Simulation summary

Within optB88-vdW, HfPtSe3Te in P3m1 (-2% biaxial strain in the (0001) plane) is found to have an average volume per atom of 25 Å³ per atom. Within PET-MAD-S 1.6 (machine-learned potential), AuCuSn2 in P-3m1 (-3% uniaxial strain along [1-100]) is found to have an average volume per atom of 21 Å³ per atom. Within PET-OMat-S (machine-learned potential), Al2Cr in P6/mmm, hexagonal is found to have a formation energy from the elements of 0.0 eV atom⁻¹. AlW in Cmmm, orthorhombic was studied in DFT-PBEsol, where its electronic density of states near the Fermi level (within about 0.2 eV) equals 0.450 states/eV per atom, its average v_F equals 6.964 10⁵ m/s, its Hill shear modulus equals 84.06 GPa, its Hill-averaged Young's modulus equals 222.4 GPa, its Poisson's ratio (Voigt–Reuss–Hill average) equals 0.323 and its longitudinal sound velocity v_l (polycrystalline) equals 5.263 km/s. Mg2ZnO3 in P-3m1 (+1% biaxial strain in the (11-20) plane, other dimensions held) was studied in WC, where its computed band gap E_g equals 2.9 eV. HfO6SnSr2 in P4/mmm, tetragonal (4.5 GPa) was studied in HSE06@PBE, where its computed band gap E_g equals 4.4 eV. Within DFT (r2SCAN), B2 nickel monoaluminide in Pm-3m, cubic is found to have an average volume per atom of 12 Å³ per atom. Experiment gives it a volume of 11.96 Å³/atom (diffraction). C7PbSi4 in P-6, hexagonal (+0.75% uniaxial deformation along [1-100]) was studied in PBE+D3(BJ) (remark: doubtful: the gap is so narrow that the bands may be inverted), where its electron band mass equals 0.05 m_0. Within DFT (r2SCAN), Ge (germanium) is found to have an average volume per atom of 23 Å³ per atom. Measurements on it find a volume of 22.64 Å³/atom (298 K, diffraction). Within PBE+D3(BJ), ordered TaS0.5Se1.5 in R3m, rhombohedral (biaxially strained by +1.5% in the (0001) plane) (remark: doubtful) is found to have an electronic density of states near the Fermi level (within about 0.4 eV) of 0.613 states/eV per atom. Y2O3 (yttrium oxide) in Pbcn, orthorhombic (with the lattice vectors of In2O3) was studied in MACE-MPA-0 (machine-learned potential), where its Hill shear modulus equals 59.53 GPa and its Hill-averaged Young's modulus equals 164.8 GPa. In experiments on unstrained Y2O3 (Ia-3), the shear modulus is 67 GPa. In experiments on unstrained Y2O3 (cubic, Ia-3), the Young's modulus is 165 GPa (ceramic). Sb2Ta3Zr3 in Pmm2, orthorhombic was studied in PET-OMat-S (machine-learned potential), where its B_0 equals 126 GPa. ordered ReSe1.5Te0.5 in P3m1, trigonal was studied in DFT (LDA), where its electronic density of states near the Fermi level (within about 0.4 eV) equals 0.780 states/eV per atom and its highest spin moment of any atom equals 0.001 Bohr magnetons. Within MACE-MPA-0 (machine-learned potential), CNNbZr in P4/mmm, tetragonal is found to have a B_0 of 289 GPa. BiIn3O6 in R3, rhombohedral (biaxially strained by -1.2% in the (11-20) plane) was studied in DFT-PBE, where its c lattice constant equals 14.81 angstrom, its density ρ equals 7.729 g/cm³, its mean nearest-neighbour distance equals 2.177 angstrom, its minimum distance from Bi to its nearest neighbors equals 2.320 angstrom, its largest Bi–ligand distance in the first coordination shell equals 2.464 angstrom and its lattice strain perpendicular to the (11-20) planes equals 1.139 %. Within GW (G₀W₀@LDA), Al2AsInSb2 in Cm, monoclinic is found to have a computed minimum direct band gap of 0.981 eV.